r2SCAN+rVV10 gives indium phosphide (InP) (P4/nmm) an average volume per atom of 22.2 Å3/atom. Measurements on InP (F-43m) find a volume of 25.27 Å³/atom (diffraction).
HSE06 gives Rb2BaCd2O4 (C2/m) a heat of formation of -1.42 eV/atom.
r2SCAN predicts that Mg2ZnC3N6 (C2/m) has a minimum optical phonon frequency ω_min at the Γ point (imaginary modes negative) of 134.8 1/cm, a direction-averaged optical dielectric constant of 3.601 and a directionally averaged long-wavelength refractive index of 1.898.
PET-MAD-S 1.6 (machine-learned potential) predicts that TaNbAu (P4/nmm) has a bulk modulus B_0 of 155 GPa.
vdW-DF-cx predicts that C16 Zr2Ni (I4/mcm) has a N(E) within ~0.2 eV of E_F of 1.047 states/eV per atom.
PET-OMat-S (machine-learned potential) predicts that CaLaAg2As2 (P-3m1) has an elastic stiffness coefficient c44 of 30.37 GPa, a Poisson's ratio (Hill) of 0.287, a speed of sound (longitudinal, polycrystalline) of 3.887 km s⁻¹, a transverse wave speed c_T in a polycrystalline solid of 2.124 km s⁻¹ and a Debye temperature from elastic constants of 246.2 K.
r2SCAN predicts that TaV3Nb2Ru2 (Fmmm) has a N(E) within ~0.4 eV of E_F of 0.623 states/eV per atom, a maximum zone-centre phonon frequency ω_max of the modelled cell of 295.6 1/cm and an excess enthalpy over a mechanical mixture of P4/mmm Ta2NbRu and P4/mmm V2NbRu of 33.65 meV/atom.
r2SCAN gives YNiGa2Al4 (P4/mmm) a N(E) within ~0.2 eV of E_F of 0.174 states/eV per atom.
PBEsol gives Sr4SnTe5 (I4/mmm) (remark: without LO-TO splitting) a highest Γ-point phonon frequency of 141 1/cm.
PBEsol predicts that KBa2AsO5 (Immm) (remark: doubtful: two programs disagree under PBEsol) has a minimum optical phonon frequency ω_min at the Γ point (imaginary modes negative) of -194.7 1/cm.
r2SCAN predicts that BeCd4Se5 (R3m) has a heat of formation of -0.72 eV/atom.
PET-OMat-S (machine-learned potential) predicts that Ir7Cu (Fm-3m) has an average volume per atom of 14.3 Å3/atom.
r2SCAN gives In5P3Sb2 (I-4m2) (remark: without LO-TO splitting) a highest Γ-point phonon frequency of 306 1/cm.
r2SCAN predicts that BaZn2O3 (Immm) has a static dielectric constant ε_0 of 24.3.
rev-vdW-DF2 gives Cu2GaBS4 (I-4) (+3% [100] uniaxial strain) an average volume per atom of 16.5 Å3/atom.
r2SCAN gives SnWS2Te2 (P3m1) (remark: doubtful: it includes the strain energy of another functional's geometry) a heat of formation of -0.19 eV/atom.
PBEsol gives MoIrGe (F-43m) (with the lattice vectors of TiIrGe) a bulk resistivity at room temperature of 29.8 μΩ·cm.
LDA predicts that RaAlO6I (P312) has a reciprocal of the direction-averaged inverse hole effective mass of 1.952 m₀, a G_H of 48.66 GPa, a Young's modulus (Voigt–Reuss–Hill average) of 126.6 GPa, an elastic stiffness coefficient c11 of 211.5 GPa and an elastic stiffness coefficient c12 of 89.43 GPa.
HSE06 gives Cs2TeI6 (Fm-3m) a density of 4.460 g cm⁻³, a mean NN distance of 3.222 Å, a lattice parameter a of 11.98 Å and an I-site bond distance averaged over the first neighbor shell of 2.932 Å. Measurements on it find a density of 4.7 g/cm³ (cubic) and a = 11.72 Å (cubic).
PBEsol gives CdN6 (C2) (-2.4% [100] uniaxial strain) a minimum optical phonon frequency ω_min at the Γ point (imaginary modes negative) of 49.60 1/cm, a direction-averaged optical dielectric constant of 3.490 and a directionally averaged long-wavelength refractive index of 1.868.
HSE06+BSE gives BaHBrCl (Pm) an E_b^exc of the direct-exciton ground state of 0.727 eV and a refractive index at 589 nm including excitonic effects of 1.942.
r2SCAN predicts that barium stannate (BaSnO3) (R-3c) (with the lattice vectors of PbSnO3) has a direction-averaged optical dielectric constant of 4.214 and a directionally averaged long-wavelength refractive index of 2.053. In the lab, BaSnO3 (cubic perovskite, Pm-3m) shows an electronic permittivity of 3.39 (single crystal, melt-grown, ellipsometry). In the lab, unstrained BaSnO3 (cubic perovskite, Pm-3m) shows a refractive index of 1.94 (single crystal, at 1000 nm).
r2SCAN gives Sr3CaS4 (Cmmm) a direction-averaged optical dielectric constant of 4.354 and a directionally averaged long-wavelength refractive index of 2.087.
r2SCAN predicts that TiTaB2 (Amm2) has a theoretical bandgap of 0.00 eV.